Simulation summary

When Ca3PIBr2 (P4/mmm, No. 123) (at the lattice parameters of Ca3AsIBr2) is calculated with optB88-vdW, the calculated E_gap is 1.44 eV. We ran evGW0@r²SCAN on PbZn3Se2Te2 (Amm2, No. 38) and found that its calculated E_gap is 1.65 eV. We ran HSE on defect stannite ZnGa2Se4 (at the lattice parameters of ZnAl2Se4) and found that its calculated E_gap is 2.13 eV. Measurements on unstrained ZnGa2Se4 (defective stannite, I-42m) find a band gap of 2.32 eV (single crystal, 298 K, optical absorption). When the tungsten telluride W3Te4 (P63/m, No. 176) is calculated with MS2, the calculated E_gap is 0.00 eV. When the Sc-Ni-Pb compound ScNi4Pb (Cmmm, No. 65) (at the lattice parameters of ScNi4Ga) is calculated with r²SCAN, the calculated E_gap is 0.00 eV. When SrAg2Zn2 (I4/mmm) is calculated with PBEsol+D3, the calculated E_gap is 0.00 eV. We ran HSE on In4AlGaN6 (Pm) (+1% uniaxial strain along [100]) and found that its calculated E_gap is 1.21 eV. We ran HSEsol on the Pd-In compound PdIn (P6/mmm, No. 191) and found that its calculated E_gap is 0.00 eV. Measurements on PdIn (B2, Pm-3m) find a band gap of 0 eV (a metal, no gap). When Hf3CN2 (P-62m) is calculated with r²SCAN+D3(BJ)-ATM, the calculated E_gap is 0.00 eV. We ran HSE on the francium lead fluoride FrPb2F5 (I4/mmm, No. 139) and found that its calculated E_gap is 4.86 eV. We ran HSE on the Ti-Pt-Co-Al compound TiPtCoAl (F-43m, No. 216) (remark: not the ground state) and found that its calculated E_gap is 0.00 eV. When ordered CdS0.25Se0.5Te0.25 (I-42m, No. 121) (at the lattice parameters of Hg4SSe2Te) is calculated with HSE, the calculated E_gap is 1.47 eV. We ran GGA-PBEsol on the Hf-Cu-Ag compound Hf6CuAg5 (Cmm2, No. 35) and found that its calculated E_gap is 0.00 eV. We ran LDA on Ti3PbB (Pm-3m) (on the lattice of Ti3GaB) and found that its calculated E_gap is 0.00 eV. We ran DD-r²SCANH on alpha-ZnCl2 and found that its calculated E_gap is 7.67 eV. When the lanthanum nickel silicide La2Ni3Si (P-6m2, No. 187) is calculated with r²SCAN-L, the calculated E_gap is 0.00 eV. When ordered Ga0.8Al0.2N (I-4, No. 82) is calculated with mTASK, the calculated E_gap is 3.25 eV. In experiments on Ga0.8Al0.2N (alloy, P63mc), the band gap is 3.81 eV (film, photoluminescence peak). We ran PBE0 on BaAl2Te2Se2 (Pnc2, No. 30) and found that its calculated E_gap is 3.76 eV. We ran HISS on Y4Si2N (I4/mmm, No. 139) and found that its calculated E_gap is 0.00 eV. When the calcium silver gold oxide Ca2AgAuO4 (C2/m, No. 12) is calculated with HSE, the calculated E_gap is 2.40 eV. We ran HISS on ordered Mg0.2Hg0.8S (I-4m2, No. 119) and found that its calculated E_gap is 1.37 eV. We ran HSEsol+SOC on W2MoC2Si (Cm) and found that its calculated E_gap is 0.00 eV. We ran r²SCAN+SOC on the potassium cobalt oxide KCoO2 (P4/nmm, No. 129) (remark: not the ground state) and found that its calculated E_gap is 0.85 eV. We ran HSE on the bismuth telluride Bi2Te3 (R-3c, No. 167) and found that its calculated E_gap is 0.81 eV. Experimentally, Bi2Te3 (rhombohedral tetradymite, R-3m) has a band gap of 0.15 eV (spectroscopy). When Ba3MgO4 (P63/mmc) is calculated with HSE, the calculated E_gap is 1.71 eV. When body-centered cubic Li (-2.4% uniaxial strain parallel to [001]) is calculated with rev-vdW-DF2, the calculated E_gap is 0.00 eV. When unstrained Li (bcc, Im-3m) is measured, the band gap is 0 eV (a metal, no gap). We ran HSE on NaAcPb2Se3S (Immm, No. 71) and found that its calculated E_gap is 1.32 eV. We ran HSE on the copper indium telluride Cu5InTe (P4/mmm, No. 123) and found that its calculated E_gap is 0.00 eV. When BN (F-43m, No. 216) (+1.5% shear, axes [110] and [001]) is calculated with revM11, the calculated E_gap is 11.32 eV. When unstrained BN (cubic (zincblende), F-43m) is measured, the band gap is 6.0 eV (indirect). When Cu2CdGeS2Te2 (Fmm2) is calculated with HSE, the calculated E_gap is 0.84 eV. When the barium gold oxide BaAuO2 (C2/m, No. 12) is calculated with LDA, the calculated E_gap is 1.06 eV. When ordered Cs0.5Rb0.5MgAs (P4mm, No. 99) is calculated with DD-r²SCANH, the calculated E_gap is 2.21 eV.